Computed values

At the r²SCAN+rVV10 level, Y₄OsCl₄ [C2/c] shows a V/N of 25.9 A^3/atom.

At the r2SCAN meta-GGA level, LiAgAl₂Se₄ [I4̄] shows a V/N of 23.9 A^3/atom.

At the r2SCAN meta-GGA level, ScNiAl [P6̄2m] shows a V/N of 15.7 A^3/atom.

According to r²SCAN+rVV10, NiPtS₄ [C2/m] has a V/N of 17.3 A^3/atom.

At the r2SCAN meta-GGA level, TaNb₄C₄ [I4/m] shows a V/N of 12.3 A^3/atom.

According to r2SCAN meta-GGA, CaIr₃Ga₂ [P6/mmm] has a V/N of 17.2 A^3/atom.

At the r2SCAN meta-GGA level, Ti₂Mo [C2/m] shows a V/N of 16.4 A^3/atom.

Experiment gives C16H6O8Pb2 (C2/m) a volume of 11.31 Å³/atom (298 K, diffraction). According to r²SCAN+rVV10, C₁₆H₆O₈Pb₂ [C2/m] has a V/N of 10.9 A^3/atom.

According to r2SCAN meta-GGA, Zn2AuInS4 [I-42m] has a V/N of 21.7 A^3/atom.

According to r2SCAN meta-GGA, Hf3NiPt2Al3 [P-62m] has a V/N of 16.8 A^3/atom.

At the r2SCAN meta-GGA level, Sc₆CuAg₅ [Immm] shows a V/N of 19.4 A^3/atom.

According to r²SCAN+rVV10, K₃Tm₃US₈ [R3̄m] has a V/N of 26.5 A^3/atom.

Experiment gives C5H9Al3FN2O12P3 (P-1) a volume of 10.82 Å³/atom (150 K, diffraction). According to r²SCAN+rVV10, C₅H₉Al₃FN₂O₁₂P₃ [P1̄] has a V/N of 10.6 A^3/atom.

At the r2SCAN meta-GGA level, LiHg₂(NO₃)₂ [C2/m] shows a V/N of 14.0 A^3/atom.

At the r2SCAN meta-GGA level, NaIn(AsO₄)F [C2/c] shows a V/N of 13.4 A^3/atom.

At the r2SCAN meta-GGA level, Y₂IrSb [Amm2] shows a V/N of 24.3 A^3/atom.